Simulation summary

TiGeO$_{4}$ (#31) by GGA-PBE -> crystal density 4.990 g/cm^3, mean NN distance 1.920 Å, a-axis lattice constant 2.935 Å, b-axis length 9.150 Å, lattice parameter c 4.572 Å, ⟨d$_{NN}$⟩ (Ti site, 6-fold coordination) 1.971 Å
NiCu (#123), on the lattice of AuCu by GGA-PBE -> stiffness matrix element C12 10.29 GPa, stiffness matrix element C13 22.39 GPa, stiffness matrix element C33 36.83 GPa, stiffness matrix element C44 34.28 GPa, largest on-site spin moment 0.413 μB, isotropically averaged Drude plasma energy 4.801 eV
TaMoSe$_{4}$, atomically thin sheet, -1.5% uniaxial strain in its plane, at right angles to a shortest lattice vector by GGA-PBE -> work function Φ 5.39 eV
cubic K$_{2}$SiF$_{6}$ (#225), +1.5% uniaxial strain along [111] by HSEsol -> calculated band gap 9.71 eV [lab value: unstrained K2SiF6 (Fm-3m): optical gap = 9.6 eV (powder, 7.3 K, exciton peak in synchrotron VUV luminescence excitation spectrum)]